Simulation summary

At the r2SCAN+rVV10 level, orthorhombic HfSe5 (hafnium selenide) in Cmcm shows a volume per atom of 26.0 A^3/atom.
According to r2SCAN+U, orthorhombic CrO3 (chromium oxide) in Ama2 (non-spin-polarized) has a volume per atom of 14.7 A^3/atom. Experiment gives CrO3 (Ama2) a volume of 14.71 Å³/atom (diffraction).